First-principles data

## monoclinic Hf2N2O [C2/c, No. 15], biaxial ε∥ = -3%, (001) plane
HSE06 results
calculated minimum direct band gap: 3.274 eV

## InSb-IV [Cmcm, No. 63], +1.6% strain along [001], no Poisson relaxation
PBEsol results
average nearest-neighbor distance ⟨dNN⟩: 2.991 angstrom
minimum first-shell distance around Sb: 2.944 angstrom
longest Sb bond length in the first coordination shell: 3.733 angstrom

## MnSe, sheet
PBE results
remark: not the ground state
magnetic moment: 0.7 Bohr magnetons per atom

## Cr3Si-type Nb3Os, uniaxially strained by +1% along [001]
PBE results
calculated bandgap: 0.0 eV
measured: unstrained Nb3Os (Pm-3n): band gap = 0 eV (a metal, no gap)